Computed values

In3O9ReSi2Sn3 (R3m, No. 160)
functional: r2SCANh
calculated Eg (direct): 2.54 eV
calculated band gap in the presence of spin-orbit coupling: 2.29 eV
D_calc: 7.25 g/cm3
decomposition energy (negative if stable): 125 meV atom⁻¹

AuBiCu2MgPd (Cm, No. 8)
functional: GGA-PBEsol
ΔHf: -0.20 eV atom⁻¹

Cu5Ge5Li16Te3 (R3m, No. 160)
functional: r²SCAN
incompressibility: 44 GPa

(11-20) AlDyGa surface (P6_3/mmc, No. 194)
functional: r²SCAN
surface energy γ: 1.28 J/m2

AsRuSb (P2_1/c, No. 14), temperature: 600, bands: hse06, carriers: electrons, doping: 19
functional: r2SCAN's bands fitted to HSE06's (with spin-orbit coupling)
Eg used (HSE06+SOC): 0.75 eV

6H-BTO
functional: HSE
calculated energy band gap: 3.36 eV
measured: BaTiO3 (P4mm): band gap 3.2 eV (undoped)

KNb2O4F2 (P3221)
functional: r2SCAN, from the Fermi surface
⟨ħω_p⟩: 3.17 eV

MoO3 (molybdenum(VI) oxide) (P2/c, No. 13)
functional: HSE
calculated Eg (direct): 3.15 eV
measured: MoO3 (orthorhombic alpha-MoO3, Pnma): smallest direct gap 3.2 eV (nanostructure, diffuse reflectance spectroscopy)